First-principles data

HSE06+D3 run on GaCl3 (P-1), at 8 GPa finished: volume per atom = 20.0 Å^3/atom; vs expt.: GaCl3 (C2/m) at ambient pressure: volume 29.31 Å³/atom (diffraction)
r2SCAN run on ZnCa2AsSb (Cmc21) finished: volume per atom = 25.7 Å^3/atom
MEAM (force field) run on A15 CoV3, -2% biaxial strain in the (110) plane finished: volume per atom = 12.6 Å^3/atom
PBEsol run on ordered InAs0.2Sb0.8 (R-3m), at 6 GPa finished: volume per atom = 24.4 Å^3/atom